Simulation summary

1. Al6TeO12 (space group R-3): HSE06 cell volume per atom 9.0 Å3/atom
2. SnGa4S7 (space group Pc, #7): MACE-MPA-0+D3(BJ) (machine-learned potential) cell volume per atom 23.3 Å3/atom [observed: volume = 22.91 Å³/atom (293 K, diffraction)]
3. HgSe (space group P63/mmc): SevenNet-0 (machine-learned potential) cell volume per atom 30.2 Å3/atom [observed: HgSe (F-43m): volume = 28.15 Å³/atom (diffraction)]
4. Al3P2As (space group P3m1, #156), 4 GPa: LDA cell volume per atom 20.0 Å3/atom
5. SnPt2S2Se4 (space group P3m1): rev-vdW-DF2 cell volume per atom 21.6 Å3/atom
6. Y2CrRu2 (space group Immm): MACE-MPA-0 (machine-learned potential) (remark: doubtful: it relaxed to a cell whose proportions differ from the given one's by over 8%) cell volume per atom 20.1 Å3/atom
7. Ni3PdPt4Pb4 (space group I4mm, #107): PBEsol cell volume per atom 17.3 Å3/atom
8. BaBiO3 (barium bismuth oxide) (space group Pm-3m, #221), 4 GPa: PBEsol cell volume per atom 16.0 Å3/atom [observed: BaBiO3 (C2/m) at ambient pressure: volume = 16.51 Å³/atom (diffraction)]
9. Cr2Os (space group Fd-3m, #227): r²SCAN cell volume per atom 12.0 Å3/atom
10. Mg2HgCdTe4 (space group P3m1, #156): r²SCAN cell volume per atom 34.6 Å3/atom
11. FeNi9Zn2 (space group P4/mmm, #123), (001) plane strained biaxially by -2%: PET-OMat-S (machine-learned potential) cell volume per atom 11.0 Å3/atom
12. C32H34N2O2Te2 (space group P-1, #2): r²SCAN+D3(BJ) cell volume per atom 9.2 Å3/atom
13. alpha-nickel(II) molybdate (space group C2/m, #12), (100) plane strained biaxially by +1.6%: r²SCAN+rVV10 cell volume per atom 12.2 Å3/atom
14. TiTeSe2 (space group Pm, #6), uniaxially strained by +2.4% along [100]: rev-vdW-DF2 cell volume per atom 23.4 Å3/atom
15. TiSnTaS6 (space group P3m1), -1% uniaxial strain along [11-20]: r²SCAN+D3(BJ) cell volume per atom 20.4 Å3/atom
16. ZnRhSi2 (space group P4/nmm, #129): LDA cell volume per atom 14.0 Å3/atom
17. C24H16S2 (space group P21/c, #14), 1.5 GPa: r²SCAN+D3(BJ) cell volume per atom 8.8 Å3/atom [observed: C24H16S2 (P21/c) at ambient pressure: volume = 10.14 Å³/atom (293 K, diffraction)]
18. MgLaFe (space group C2/m, #12), 2 GPa: PBEsol cell volume per atom 22.1 Å3/atom
19. TiWMn (space group I4mm, #107), (110) plane strained biaxially by -1%: r²SCAN cell volume per atom 13.9 Å3/atom
20. TaNi3 (space group Pmmn, #59), (001) plane strained biaxially by -0.5%: PET-OMAD-S (machine-learned potential) cell volume per atom 11.8 Å3/atom [observed: unstrained TaNi3 (Pmmn): volume = 12.22 Å³/atom (diffraction)]
21. Ba2Mg4CoPt (space group Pm, #6): r²SCAN cell volume per atom 27.3 Å3/atom
22. La4NiO8 (space group Cmmm, #65), uniaxially strained by +0.5% along [001]: PET-OMat-S (machine-learned potential) cell volume per atom 14.0 Å3/atom
23. Pb5S2SeTe2 (space group I4mm), at 4 GPa: PBEsol cell volume per atom 27.6 Å3/atom
24. CdHgZn2Te4 (space group Pm): SevenNet-l3i5+D3(BJ) (machine-learned potential) cell volume per atom 31.4 Å3/atom